DFT results

With BLYP, we obtain for TaNb5P6 [R32] (at 3 GPa) a volume of 16.6 Å³ per atom.

Calculations on GaB2Sb2P [Amm2] with rVV10 yield a volume of 23.5 Å³ per atom.

Calculations on Hf8N5 [P-4m2] (+3.6% uniaxial strain along [001]) with PBEsol yield a volume of 14.2 Å³ per atom.

Calculations on hexagonal CdTe (under biaxial strain of +2% in the (0001) plane) with PET-OMat-S (machine-learned potential) yield a volume of 37.3 Å³ per atom. In experiments on unstrained CdTe (F-43m), the volume is 34.01 Å³/atom (diffraction).